Sr2AgAuBi2 [P-4m2] / PET-OMat-S (machine-learned potential) / lowest Γ-point phonon frequency excluding acoustic modes (imaginary reported as negative) 42.33 cm⁻¹
NbAu7 [Fm-3m] / DFT (PBEsol) (remark: without LO-TO splitting) / highest Γ-point phonon frequency 160 cm⁻¹
Sr3Al2O6 [R-3c] / r2SCAN meta-GGA / density 4.072 g/cc / average nearest-neighbour interatomic distance 1.912 Å / unit-cell parameter a 9.761 Å / c-axis length 12.24 Å / mean distance between the aluminum site and the 3 closest atoms 1.696 Å
ScInS2 [R3m] / HSE06 hybrid DFT / calculated lowest direct bandgap 2.214 eV
PbSn2Te3 [P-3m1] / r2SCAN meta-GGA / lowest Γ-point phonon frequency excluding acoustic modes (imaginary reported as negative) -33.53 cm⁻¹
LuFeSi [Pnma], same cell size and shape as ScFeSi / HSE06 hybrid DFT / electronic density of states near the Fermi level (within about 0.4 eV) 0.609 states/eV per atom
HfTi2N3 [C2/m], (010) in-plane biaxial strain of +1% / DFT (PBEsol) / mean atomic volume 10 Å^3/atom
LaRu2Si [Cmcm], at 8 GPa / r2SCAN meta-GGA / mean atomic volume 18 Å^3/atom
Mg4SiGeO8 [F-43m], +0.75% biaxial strain in the (001) plane / rigid-ion Morse (force field) / mean atomic volume 10 Å^3/atom
CaCrO2 [P4/mmm] / r2SCAN meta-GGA (remark: not the ground state) / electronic density of states near the Fermi level (within about 0.2 eV) 0.403 states/eV per atom / ⟨vF⟩ 2.784 10⁵ m/s / spin polarization ratio near the Fermi energy 63.73 % / highest spin moment of any atom 2.935 μ_B
Na2CuSnCl6 [R3] / HSE06 hybrid DFT (remark: doubtful: it includes the strain energy of another functional's geometry) / formation energy from the elements -1.2 eV atom⁻¹
InGa5AsSb5 [P3m1], under uniaxial strain of +2.4% in the [0001] direction / DFT (PBEsol) / mean atomic volume 29 Å^3/atom
TiCu2Al [Fm-3m] / PET-OMat-S (machine-learned potential) / mean atomic volume 14 Å^3/atom [experimental value: volume = 13.66 Å³/atom (diffraction)]
C7H7ClO4 [P-1], (010) in-plane biaxial strain of +4.5% / DSH / calculated energy band gap 5.9 eV
Cu2MnSiS3Se [Cm] / revTPSS (remark: doubtful: it includes the strain energy of another functional's geometry) / formation energy from the elements -0.4 eV atom⁻¹
Li2BaGeS3Se [Cm] / DFT (PBEsol) / harmonic average of the effective mass of holes over crystal directions 0.839 mₑ
Ni3AgCuGa3 [Pmm2], (100) in-plane biaxial strain of -1.5% / PET-MAD-S 1.6 (machine-learned potential) / E(ε) − E(0) 3.279 meV atom⁻¹ / half-trace of the in-plane stress tensor (compression negative) -2.732 GPa
ZnGeP2 [Pmn21] / AM05 / E − E(I-42d ordering) 60.74 meV atom⁻¹
Cu2GeSe3 [Cc] / vdW-DF2 / mean atomic volume 25 Å^3/atom [experimental value: volume = 21.48 Å³/atom (293 K, diffraction)]
Cs3KRb2Te6 [Imm2] / PBEsol+D3 / average electron effective mass 0.30 mₑ
γ-Li3PO4 / DFT-LDA (remark: doubtful: it includes the strain energy of another functional's geometry) / formation energy from the elements -2.7 eV atom⁻¹ [experimental value: Li3PO4 (phase not stated): formation enthalpy = -2095.8 kJ/mol (298.15 K)]
Ce2NiRh5B2 [I4/mmm] / DFT (PBEsol) / mean atomic volume 14 Å^3/atom
HfCuPb [P63/mmc], same cell size and shape as HfCuSn / HSE06 hybrid DFT / electronic density of states near the Fermi level (within about 0.2 eV) 0.225 states/eV per atom
Ti4Mn3Fe [P4/mmm], +1% biaxial strain in the (100) plane / r2SCAN meta-GGA / electronic density of states near the Fermi level (within about 0.2 eV) 0.959 states/eV per atom / E(ε) − E(0) 2.798 meV atom⁻¹ / half-trace of the in-plane stress tensor (compression negative) 3.752 GPa
Ir3PbB [R-3m] / MACE-MPA-0 (machine-learned potential) / mean atomic volume 15 Å^3/atom
MgLu2HfO6 [R3] / SevenNet-l3i5 (machine-learned potential) / mean atomic volume 13 Å^3/atom
MnCo7 [Im-3m] / DFT (PBEsol) / incompressibility 220 GPa
Ag3Bi2 [C2/m] / HSE12s / calculated energy band gap 0.0 eV
Mg2RuFeO6 [R3], R3-ordered, unlike-pair fraction 54% / HSE06 hybrid DFT (remark: doubtful) / highest spin moment of any atom 4.178 μ_B
Mg2C [Fm-3m], (001) in-plane biaxial strain of -0.75% / optB88-vdW / harmonic average of the effective mass of holes over crystal directions 0.659 mₑ
Ga3SbN2As2 [Pm], same cell size and shape as Ga3AlN2As2 / r2SCAN meta-GGA / average nearest-neighbour interatomic distance 2.086 Å / first-shell ⟨d⟩ at the Sb site 2.213 Å
Mn5Ni [Amm2] / MEAM (force field) / incompressibility 142 GPa